Simulation summary

Compound  Space group  System  Functional  Electron work function [eV]  measured
fcc copper(111) surface  -  6.2 Å film  PBE  4.7  work function = 4.76 eV ((111) face, photoelectric)
PdTe2 (palladium ditelluride)  -  (10-10)-oriented film, about 10 Å thick  vdW-DF-cx  5.0  -
WN  P63mc  (10-10) surface, 10.1 Å film  r2SCAN  4.9  WN (phase not stated): work function = 5 eV (capacitor top electrode material)
MnP-type nickel monosilicide(001) surface  -  11.2 Å film  PBE  4.4  NiSi (Pnma): work function = 4.82 eV
Al2CoRh(110) surface  #123  6.2 Å film  PBE  4.8  -
C54 TiGe2  Fddd  (100) surface, 5.0 Å film  optB88-vdW  3.9  -
B2 TiRu  Pm-3m  (110) surface, 12.9 Å film  LDA  4.7  -
4H-gold(0001) surface  -  4.8 Å film  PBEsol  5.6  Au (phase not stated): work function = 5.1 eV (typical value, very clean surface)
rock-salt InN  Fm-3m  (001) surface, 11.6 Å film  PBE  4.3  -
PtIrGeSi(110) surface  #26  9.3 Å film  r2SCAN+SOC  4.7  -
RuMo  R-3m  (11-20) surface, 5.5 Å film  PBE  4.3  -
bcc molybdenum(110) surface  -  15.6 Å film  PBE  4.5  work function = 4.95 eV ((110) face)